When scheelite-type ZrGeO4 (+4.5% (001) biaxial strain, out-of-plane dimension fixed) is calculated with rigid-ion Morse (force field), the ΔE vs. the undeformed cell is 79.58 meV/atom and the average in-plane stress (σxx + σyy)/2 (tensile > 0) is 23.68 GPa.
We ran HSE06 on Hg2Zn2STe3 [Pm] (external pressure of 4 GPa) and found that its average volume per atom is 28 Å³ per atom.
When TiFe2Co2Au [Imm2] (+2% (001) biaxial strain) is calculated with r2SCAN (remark: doubtful), the average volume per atom is 13 Å³ per atom.
We ran r2SCAN on cubic BaFeO3 [Pm-3m] (+1.2% (111) biaxial strain) (remark: without LO-TO splitting) and found that its top zone-centre optical mode is 441 cm-1.
We ran r2SCAN on Ga2AlSbTe3 [Cm] and found that its calculated min. direct gap is 0.410 eV.
We ran r2SCAN+D3(BJ)-ATM on CdSiBr6 [R-3] (remark: doubtful) and found that its hole effective mass (harmonic mean over directions) is 1.263 m₀.
When AlB2-type CrB2 [P6/mmm] (shear strain of +0.75% between the [1-100] and [11-20] directions) is calculated with HISS, the lowest zone-center optical phonon frequency (negative if imaginary) is 446.8 cm-1.
We ran PBEsol on BAl3N2As2 [P3m1] and found that its lowest zone-center optical phonon frequency (negative if imaginary) is -325.3 cm-1.
When ZrWSe2Te2 [P-6m2] is calculated with rVV10, the heat of formation is -0.4 eV/atom.
We ran optB88-vdW on B2 NiAl [Pm-3m] (shear strain of +4.5% between the [001] and [110] directions) and found that its density of states N(E) averaged over approximately EF ± 0.2 eV is 0.411 states/eV per atom, its average vF is 7.188 10⁵ m/s, its ΔE vs. the undeformed cell is 8.624 meV/atom and its shear stress τ is 5.121 GPa.
We ran HSE06 on SrSiN2 [Cmce] and found that its average volume per atom is 14 Å³ per atom. In experiments on SrSiN2 (P21/c), the volume is 13.81 Å³/atom (diffraction).
When Mg3STe2 [Imm2] is calculated with HSE06, the calculated min. direct gap is 2.944 eV.
When Be5Pd [F-43m] is calculated with r2SCAN, the electron-phonon coupling constant λ is 0.265 and the average distance an electron travels between collisions at 300 K is 12.57 nm.
We ran PBEsol on KNa3Te2 [P-4m2] (remark: doubtful) and found that its hole effective mass (harmonic mean over directions) is 0.858 m₀.
When In2GaBi3 [Cm] is calculated with r2SCAN, the density of states N(E) averaged over approximately EF ± 0.2 eV is 0.405 states/eV per atom.
When Sn3AsO4F3 [R3] (constrained to the Sn3PO4F3 lattice) is calculated with B1WC, the calculated energy gap is 4.5 eV.